First-principles data

* InP (space group R-3m): GFN1-xTB (tight binding) volume per atom 27.6 A^3/atom; vs measured: InP (F-43m): volume = 25.03 Å³/atom (diffraction)
* orthorhombic Ti₄CN₃ (space group Cmmm), -0.8% biaxial strain in the (010) plane: GFN1-xTB (tight binding) volume per atom 9.3 A^3/atom